First-principles data

Formula & Symmetry & System & lab value & Method & Remark & Result \\
\hline
Al2PAs & Pmn2_1, no. 31 & - & - & GGA-PBE & - & lowest optical phonon at the zone centre (negative if imaginary) 92.05 cm⁻¹ \\
La3FeAl2O9 & P4/mmm & -1% uniaxial strain along [001] & - & GGA-PBEsol & - & volume 10.9 Å³ per atom \\
PdAl & R-3m & - & PdAl (rhombohedral, R-3): density 7.75 g/cm³ (298 K, X-ray density, X-ray diffraction) & r²SCAN & - & density 7.576 g/cm³; mean distance to the nearest neighbour 2.623 Å; lattice constant a 2.887 Å; lattice constant c 12.15 Å; mean distance from the Pd site to its 6 nearest neighbours 2.623 Å \\
half-Heusler PtMnSb & - & - & - & GGA-PBEsol & - & bulk modulus 130 GPa \\
Ni2TiCoGe4 & Pm, no. 6 & (100) plane strained biaxially by +2% & - & GGA-PBEsol & - & strain normal to the (100) plane -2.762 % \\
cubic BP & - & - & static permittivity 11 (zincblende, 300 K) & GGA-PBEsol & - & static dielectric constant 9.5 \\
Ti3Sr4O10 & I4/mmm, no. 139 & under uniaxial strain of -0.8% in the [100] direction & - & rigid-ion Morse (force field) & - & volume 12.8 Å³ per atom \\
theta-Al2O3 & - & under uniaxial strain of +1% in the [001] direction & - & GGA-PBEsol & - & mean electron effective mass 0.37 electron masses \\
Ge3Si & Cm, no. 8 & - & - & PET-OMat-S (machine-learned potential) & - & shear modulus (Hill average) 47.60 GPa; Young's modulus (Hill average) 114.2 GPa; Poisson's ratio (Hill average) 0.200; Vickers hardness (empirical estimate) 7.188 GPa; longitudinal speed of sound in a polycrystal 5.331 km/s; transverse speed of sound in a polycrystal 3.266 km/s \\
GaInSe2 & P-3m1, no. 164 & (0001) plane strained biaxially by +2.4% & - & r2SCAN+rVV10 & - & energy relative to the unstrained cell 9.105 meV/atom; mean in-plane stress, positive in tension 2.223 GPa \\
Zn2Mn4K2O7 & P4_2/mnm, no. 136 & - & - & PBE+U & - & lattice constant a 11.24 Å; lattice constant c 3.460 Å \\
Ge4SeTe3 & P4/mmm, no. 123 & - & - & MACE-MPA-0 (machine-learned potential) & - & formation energy -0.11 eV per atom \\
Ni2Si & Fm-3m, no. 225 & at the lattice parameters of Pd2Si & Ni2Si (Pbnm, Pnma): bulk modulus 147 GPa (third-order Birch-Murnaghan fit to 75 GPa, X-ray diffraction) & r²SCAN & - & bulk modulus 50 GPa \\
ScBN2 & Cm & - & - & GGA-PBE & - & shortest distance from B to its first shell of neighbours 1.424 Å; longest distance from B to its first shell of neighbours 1.685 Å \\
Cs6Ni2O5 & C2/m & - & - & PBE+U & - & formation energy -1.21 eV per atom \\
WNbS3Te & P3m1, no. 156 & (0001) plane strained biaxially by -3% & - & PBE+D3(BJ) & - & density of states within about 0.2 eV of the Fermi level 0.328 states/eV per atom; mean in-plane stress, positive in tension -6.375 GPa \\
Zn3CdTe4 & P3m1, no. 156 & under uniaxial strain of +0.5% in the [0001] direction & - & PBE0 & - & calculated band gap 2.31 eV \\
Sn2Pb3S5 & C2/m, no. 12 & - & - & r²SCAN & doubtful: the cells may differ in a second way, such as a distortion that only some of them made, so their differences needn't come from the stated change & shortest distance from Sn to its first shell of neighbours 2.874 Å \\
GaNi2Ru & Fm-3m, no. 225 & - & - & PET-OMat-S (machine-learned potential) & - & formation energy 0.00 eV per atom \\
CoLaO3 & Imma, no. 74 & - & CoLaO3 (R-3c): density 7280 kg/m³ (298 K, from lattice constants) & GGA-PBEsol & - & lattice constant a 5.326 Å; lattice constant b 7.547 Å; lattice constant c 5.422 Å; density 7.493 g/cm³; mean distance to the nearest neighbour 2.012 Å \\
BiNi2AgO4 & C2/m, no. 12 & - & - & PBE+U & - & lattice constant a 10.10 Å; lattice constant b 10.11 Å; lattice constant c 4.897 Å; β of the conventional cell 98.60 ° \\
TiPbBa2O6 & Fm-3m, no. 225 & - & - & GGA-PBEsol & - & formation energy -2.53 eV per atom \\
Al2Cu3Ru3 & R-3m, no. 166 & - & - & SevenNet-l3i5 (machine-learned potential) & - & elastic constant C44 19.36 GPa; Poisson's ratio (Hill average) 0.419; longitudinal speed of sound in a polycrystal 4.891 km/s; transverse speed of sound in a polycrystal 1.821 km/s; elastic Debye temperature 257.9 K \\
AlSc3N4 & Pmmm, no. 47 & (100) plane strained biaxially by -0.75% & - & MACE-MPA-0 (machine-learned potential) & - & lowest optical phonon at the zone centre (negative if imaginary) 92.09 cm⁻¹ \\
orthorhombic PtSi & Pnma & - & volume 14.79 Å³/atom (diffraction) & GGA-PBE & - & volume 15.4 Å³ per atom \\
AlInO3 & Pm-3m, no. 221 & - & - & vdW-DF-C09 & doubtful: it includes the strain energy of another functional's geometry & formation energy -2.12 eV per atom \\
Nb5Zr & P2/m, no. 10 & - & - & GGA-PBE & - & density of states within about 0.2 eV of the Fermi level 1.500 states/eV per atom \\
CdZnSe2 & P-4m2 & - & CdZnSe2 (alloy, F-43m): band gap 2.1 eV (experimental value quoted from Adachi's 2009 compilation) & GW (G0W0@PBE) & - & calculated band gap 1.58 eV \\
NiCdSb3 & I4mm & on the lattice of PtCdSb3 & - & GGA-PBEsol & doubtful & density of states within about 0.2 eV of the Fermi level 0.591 states/eV per atom \\
NbSn2 & Fddd & -0.5% uniaxial strain along [010] & - & LDA & - & longest distance from Nb to its first shell of neighbours 2.929 Å; mean transverse strain 0.164 % \\
ZrSi5N8 & F-43m, no. 216 & - & - & GFN1-xTB (tight binding) & - & shear modulus (Hill average) 98.94 GPa; Young's modulus (Hill average) 257.3 GPa; elastic constant C11 330.4 GPa; elastic constant C12 156.7 GPa; elastic constant C44 107.9 GPa \\
HgCd2S2Se & P3m1, no. 156 & - & - & GGA-PBEsol & doubtful & elastic constant C44 13.58 GPa; Poisson's ratio (Hill average) 0.382; longitudinal speed of sound in a polycrystal 3.588 km/s; transverse speed of sound in a polycrystal 1.567 km/s; elastic Debye temperature 177.5 K \\